Crystal; Space group; System; expt.; Theory; Remark; Volume [Å³/atom]
SrZrSb; I4/mmm; -; -; MACE-MPA-0 (machine-learned potential); -; 29
C12H12N2Te2; P-1; at 2 GPa; C12H12N2Te2 (P-1) at ambient pressure: volume = 11.63 Å³/atom (93 K, diffraction); HSE06+D3(BJ); doubtful: the cell isn't fully relaxed; 10
C5H8Se3; C2/c; -; -; PET-OMAD-S+D3(BJ) (machine-learned potential); -; 12
CH2Br2; C2/c; -; -; SevenNet-0+D3(BJ) (machine-learned potential); -; 18
Co2Se3; P2_1/m; ε_[001] = +0.5%, uniaxial; -; PET-OMat-S (machine-learned potential); -; 17
h-Al2Ti; -; -; volume = 16.09 Å³/atom (diffraction); DFT (PBEsol); -; 16
BiCuO2; P2_1/m; -; -; rev-vdW-DF2; -; 16
PtNiAl2; Fm-3m; -; -; hybrid DFT (HSE06); -; 13
AlNb4Sn; I422; -; -; r2SCAN+SOC; -; 19
Cr2HfS8Zr2; C2/m; -; -; DFT-LDA; -; 18
Co2NbRu2W; Imm2; -; -; DFT (r2SCAN); -; 14
In4AlP2Sb3; Imm2; -; -; DFT (PBEsol); -; 30
InS; Fm-3m; under 1.5 GPa; InS (Pnnm) at ambient pressure: volume = 23.29 Å³/atom (diffraction); PET-MAD-S 1.6 (machine-learned potential); -; 22
Ti8CoPd3; P4/mmm; -; -; DFT (PBEsol); -; 15
Ta4Re; I4/m; at 5 GPa; -; DFT (PBEsol); -; 17
HgMg3S8Zn4; P3m1; -; -; DFT (PBEsol); -; 21
CSi5; C222; +1.5% (010) biaxial strain; -; GFN1-xTB (tight binding); -; 18
F6MnNi; R-3; -; -; MACE-MPA-0 (machine-learned potential); -; 12
BaCuMg; P4/nmm; -; -; DFT (PBEsol); -; 28
Al2In3PSb4; C2; -3% (001) biaxial strain; -; DFT (PBEsol); -; 29
CdPb4Se5; Immm; -; -; DFT (r2SCAN); -; 28
Al5Ni2Pt; Imm2; -; -; hybrid DFT (HSE06); -; 13
CsF6Rb2Y; Fm-3m; -; -; DFT (PBEsol); -; 24
MnNb5Pt4; P4/mmm; -; -; PET-OMat-S (machine-learned potential); -; 16
MgCd2HgTe4; P3m1; P3m1 order with 10% unlike pairs; -; DFT (r2SCAN); -; 35
BCuTa; Cmcm; under 8 GPa; -; HSE12s; -; 11
AgCdCuGeSe2Te2; P1; -; -; PET-MAD-S 1.6 (machine-learned potential); -; 27
GaRu4Y4; C2/m; -; -; r2SCAN+rVV10; -; 21
MgPRh5; P4/mmm; -; -; DFT (PBEsol); -; 14
Ga2Na2SeTe3; Fmm2; +1.2% (010) biaxial strain; -; SevenNet-l3i5 (machine-learned potential); -; 29
Co3Ge2S2; R-3m; -; -; PET-OMat-S (machine-learned potential); -; 14
tetragonal BCr2; -; under 4.5 GPa; BCr2 (I4/mcm) at ambient pressure: volume = 9.67 Å³/atom (diffraction); hybrid DFT (HSE06); -; 9